Computed values

tetradymite-type Sb2SeTe2 (R-3m), sheet, 2 layers; rVV10; calculated energy band gap 0.37 eV [measured: bulk Sb2SeTe2 (R-3m): band gap 0.34 eV (296 K, optical transmission)]
ordered AlAs₀.₂₅P₀.₇₅ (Pm-3m); DFT (PBEsol); calculated energy band gap 0.00 eV
PbCdSe₂ (Pmn2₁), (100) face, 4.0 Å film; HSE06@PBE; calculated energy band gap 1.57 eV
NiCu, slab model of the (001) surface, about 8 Å thick ({311} on the underlying cubic axes), with Fe for the outermost Cu; DFT-LDA; calculated energy band gap 0.00 eV
Zr₃Ti₂VC₆ (C2/m), (010) face, 4.8 Å film; DFT (PBE); calculated energy band gap 0.00 eV
3R-MoSSe, two-dimensional (2D) nanosheet, 4 layers; SCAN (remark: doubtful: the gap is so narrow that the bands may be crossed or inverted); calculated energy band gap 0.04 eV [measured: MoSSe (P3m1): optical gap 1.78 eV (film, 1 layer, 0 K, photoluminescence of the neutral exciton)]
Sc, slab model of the (111) surface, about 8 Å thick, with Zr for the outermost Sc; DFT (PBEsol); calculated energy band gap 0.00 eV
vacancy-ordered double perovskite Cs₂PtBr₆, (110) face, 15.0 Å film; PBE0@PBE; calculated energy band gap 3.10 eV [measured: bulk Cs2PtBr6 (Fm-3m): optical gap 1.88 eV (powder)]
ordered In₀.₅Ga₀.₅As (Cm); HSE03; calculated energy band gap 0.33 eV [measured: In0.5Ga0.5As (alloy): band gap 0.8 eV (polycrystal, 100 K, direct, n = 5e16 to 2.5e18 cm-3, photoconductivity)]
AuAl (P2₁/m); DFT (PBEsol); calculated energy band gap 0.00 eV [measured: band gap 0 eV (monoclinic B31, metallic, no gap)]
Bi3SbS2Te2Se2 (Cm); optB88-vdW; calculated energy band gap 0.22 eV
chalcopyrite ZnSiP₂, (110) face, 3.8 Å film; HSE06@PBE; calculated energy band gap 2.29 eV [measured: bulk ZnSiP2 (chalcopyrite, I-42d): band gap 2.17 eV]
α-quartz SiO2 (P3121), (0001) surface, 11.0 Å film; PBE0@PBE; calculated energy band gap 6.32 eV [measured: bulk SiO2 (quartz, P3121): band gap 9.0 eV (approximate)]
InS (P-6m2), two-dimensional (2D) nanosheet, 1 layer; HSEsol; calculated energy band gap 2.76 eV [measured: bulk InS (Pnnm): band gap 1.9 eV (single crystal, 300 K, optical measurements)]
monoclinic Cu₂SnS₃, (010) face, 17.5 Å film; DFT (PBE) (remark: doubtful: the gap is so narrow that the bands may be crossed or inverted); calculated energy band gap 0.03 eV
NiAs-type LaI, (11-20) face, 8.0 Å film; r2SCAN+rVV10; calculated energy band gap 0.00 eV